Simulation summary

Compound & Space group & Case & Functional & Remark & Result & lab value \\
\hline
rhombohedral Al$_2$Hf$_5$C$_3$ & R$\bar{3}$m & C-site B (site 1 of 2), 11.1% B & DFT-PBE & - & D(E) averaged from about 0.4 eV below to about 0.4 eV above E$_F$ 0.314 states/eV per atom & - \\
WMoSi4 & C2/m & - & DFT-PBE & doubtful: it includes the strain energy of another functional's geometry & ΔH$_f$ -0.41 eV/atom & - \\
(1 0 0) monoclinic InScN$_2$ surface & C2/m & 13.7 Å film & DFT-PBE & doubtful: it includes the strain energy of another functional's geometry & surface energy σ 0.80 J/m² & - \\
(0 0 1) orthorhombic cobalt monophosphide surface & Pnma & 10.9 Å film & revPBE & - & work function 4.95 eV & - \\
tetragonal MoCaBa$_2$O$_6$ & I4/m & O-site F (6-fold site), 8.33% F & DFT (LDA) & - & a-axis lattice constant 5.852 Å; unit cell dimension c 8.286 Å; average distance from the dopant atom to the nearest neighboring atom 2.161 Å; atomic volume change ΔΩ/Ω$_0$ 0.793 % & - \\
Zn2SSe & R3m & (11-20) surface, 3.9 Å film & PBE0@PBE & - & calculated direct band gap 4.437 eV & - \\
Ge & Ia-3 & - & PET-OMAD-S (machine-learned potential) & - & volume per atom 20.9 Å^3/atom & Ge (Fd-3m): volume 22.63 Å³/atom (298 K, diffraction) \\
Al$_3$Ru$_2$ & - & (001)-oriented film, about 7 Å thick & DFT-PBE & - & work function 3.41 eV & - \\
monoclinic BiCdO$_2$Br & P2$_1$/m & - & PBE+D3(BJ) & - & calculated direct band gap 2.871 eV & - \\
monoclinic SnGeS$_2$Se$_2$ & Pm & - & PBE+D3(BJ) & - & ΔH$_f$ -0.33 eV/atom & - \\
CsRbPb2Cl3IBr2 & Pmm2 & - & DFT-r2SCAN & - & electron band mass 0.25 mₑ & - \\
GaAlTe2 & P3m1 & sheet, 1 layer & HSE06@PBE & - & calculated bandgap 2.48 eV & - \\
orthorhombic Ag$_2$LiNa$_2$F$_5$ & Imm2 & - & PBE+D3(BJ) & doubtful: it includes the strain energy of another functional's geometry & mixing energy relative to Na$_3$Ag$_2$F$_5$ and Li$_3$Ag$_2$F$_5$ in the Immm structure 7.157 meV atom⁻¹ & - \\
(11$\bar{2}$0) rhombohedral iron platinum surface & R$\bar{3}$m & 8.1 Å film & DFT-PBEsol & - & mean NN distance 2.562 Å; slab thickness d between the centres of the outermost atoms 6.614 Å; shortest interatomic distance d$_{min}$ 2.479 Å & - \\
PbSnO2 & P4/nmm & sheet, 4 layers & DFT (LDA) & - & cleavage energy E$_{cl}$ 0.34 J/m² & - \\
manganese thiophosphate & - & neutral vacant P site in a sheet, 30-atom cell & DFT-PBE & not the ground state; doubtful: the moment doesn't fit the electron count, so bands are partly filled on this k-mesh & net spin magnetization integrated over the cell 24.5 Bohr magnetons; maximum spin magnetic moment on a single atom 3.715 Bohr magnetons & - \\
(11$\bar{2}$0) rhombohedral ZrHfCN surface & R3m & 9.8 Å film & RPBE & - & work function 3.00 eV & - \\
trigonal In$_3$P$_2$As & P3m1 & - & DFT-PBEsol & - & a-axis lattice constant 4.206 Å; unit cell dimension c 10.30 Å; mass density 5.063 g/cc; mean NN distance 2.559 Å; shortest interatomic distance d$_{min}$ 2.545 Å & - \\
monoclinic PdNi$_3$GeSi$_3$ & Pm & - & DFT-PBEsol & - & D(E) averaged from about 0.4 eV below to about 0.4 eV above E$_F$ 0.293 states/eV per atom; mixing energy relative to Ni$_4$GeSi$_3$ and Pd$_4$GeSi$_3$ in the Pm structure 19.43 meV atom⁻¹ & - \\
Ru2Pt & Immm & - & DFT-PBE & - & D(E) averaged from about 0.4 eV below to about 0.4 eV above E$_F$ 0.946 states/eV per atom & - \\
orthorhombic Zr$_2$PbBaO$_6$ & Pmm2 & neutral vacant O site (2-fold site), 30-atom cell & DFT-PBEsol & - & average nearest-neighbor outward relaxation at the defect site 0.050 Å; largest host-atom relaxation distance 0.583 Å & - \\
3R-niobium(IV) sulfide & - & - & optB88-vdW & - & D(E) averaged from about 0.2 eV below to about 0.2 eV above E$_F$ 0.981 states/eV per atom; Fermi velocity averaged over the Fermi surface 2.102 10⁵ m/s & - \\
(0 1 0) monoclinic SnNiCu$_2$ surface & P2$_1$/m & 8.6 Å film & DFT-PBEsol & - & D(E) averaged from about 0.2 eV below to about 0.2 eV above E$_F$ 0.471 states/eV per atom & - \\
PdSe2 & Pa-3 & (100) surface, 12.4 Å film & DFT-PBEsol & - & D(E) averaged from about 0.2 eV below to about 0.2 eV above E$_F$ 0.462 states/eV per atom & - \\